First-principles data

| Compound | Space group | Case | experiment | Method | Remark | Result |
|---|---|---|---|---|---|---|
| monoclinic Ba₃SrCu₄Sb₄ | C2/m | - | - | r2SCAN meta-GGA | - | density of states N(E) averaged over approximately E_F ± 0.4 eV 0.169 states/eV per atom; highest Gamma-point phonon wavenumber of the calculated cell 170.7 1/cm; BaCuSb–SrCuSb mixing energy (P63/mmc endmembers as reference) 4.855 meV/atom |
| cubic CsK₂P | Fm3̄m | - | - | DFT (PBEsol) | without LO-TO splitting | ω_max(Γ) 124 1/cm |
| trigonal Pd₂AgSn₂ | P3̄m1 | - | - | DFT (PBEsol) | - | K_0 113 GPa |
| cubic ordered Sc₀.₇₅Al₀.₂₅N | Pm3̄m | external pressure of 20 GPa | - | GW (G0W0 from HSE06) | - | theoretical band gap 1.58 eV |
| Rb2PtS2 | Immm | - | volume 26.33 Å³/atom (diffraction) | r2SCAN meta-GGA | - | cell volume per atom 26.4 Å^3/atom |
| orthorhombic CaMn₂NAs | Cmcm | - | - | r2SCAN meta-GGA | - | largest local magnetic moment (spin contribution) 3.309 Bohr magnetons |
| tetragonal KRb₃Ag₄Se₄ | I4mm | under +1.8% shear between [001] and [110] | - | r2SCAN meta-GGA | without LO-TO splitting | ω_max(Γ) 141 1/cm |
| HfSiO4 | I41/amd | - | - | DFT (PBEsol) | - | K_0 235 GPa |